According to HSE06 hybrid DFT, the zinc actinium oxide ZnAc₂O₄ (I4/mmm) (-1% (001) biaxial strain) has a calculated smallest direct gap of 4.341 eV, a strain energy of 2.530 meV atom⁻¹ and a mean in-plane normal stress in the tension-positive convention of -2.627 GPa.

According to PBEsol+U, delafossite ScAgO₂ (R3̄m) has a calculated smallest direct gap of 2.703 eV.

At the HSE06 hybrid DFT level, In6AlAs5Sb2 (R3m) (on the lattice of In6AlP5Sb2) shows a calculated smallest direct gap of 0.209 eV.

At the evGW0@r²SCAN level, BaP2O4H4 (Ccce) (+1% uniaxial strain along [001]) shows a calculated smallest direct gap of 8.155 eV.

At the DFT (PBEsol) level, AlGa₅P₂Sb₄ (C2) (-1.6% (001) biaxial strain) shows a calculated smallest direct gap of 0.528 eV.

According to r2SCAN meta-GGA, the potassium copper sulfide KCu₃S₂ (R3̄m) has a calculated smallest direct gap of 0.313 eV. Experimentally, KCu3S2 (C2/m) has a band gap of 1.46 eV (powder, UV-vis absorption).

At the DFT-LDA level, 1T-HfS₂ (P3̄m1) (uniaxially strained by +1% along [0001]) shows a calculated smallest direct gap of 1.805 eV.

At the B1WC level, RbAlSe2O8 (P-3m1) (at 8 GPa) shows a calculated smallest direct gap of 5.123 eV.

At the optB88-vdW level, CsMgIrCl6 (P312) shows a calculated smallest direct gap of 2.353 eV.

According to HSE06+D3(BJ), C₅H₅NO₃ (Pnma) has a calculated smallest direct gap of 5.128 eV.

According to DD-r²SCANH, the scandium indium aluminum nitride Sc₂In₃AlN₆ (P3m1) (+3.6% (0001) biaxial strain) has a calculated smallest direct gap of 2.382 eV.

According to HSE06+D3, C₂N₄O₄Te₃ (C2/c) (uniaxially strained by -2.4% along [010]) has a calculated smallest direct gap of 1.264 eV, a strain energy of 1.923 meV atom⁻¹ and a longitudinal stress in uniaxial tension (+) or compression (−) of -1.132 GPa.

At the GLLB-SC level, CsBrF6 (R-3m) (-3% uniaxial strain along [0001]) shows a calculated smallest direct gap of 6.198 eV.

According to r²SCAN+D4, Ga₂In₄Te₃Se₃ (P3m1) (8 GPa) has a calculated smallest direct gap of 1.062 eV.

According to HSE06 hybrid DFT, bridgmanite (MgSiO₃) has a calculated smallest direct gap of 8.058 eV. Measurements on MgSiO3 (enstatite, Pbca) find a band gap of 8.8 eV (300 K, normal-incidence specular reflectance).

According to HSE06 hybrid DFT, CdS2O7 (P-1) (on the lattice of MgS2O7) has a calculated smallest direct gap of 6.702 eV.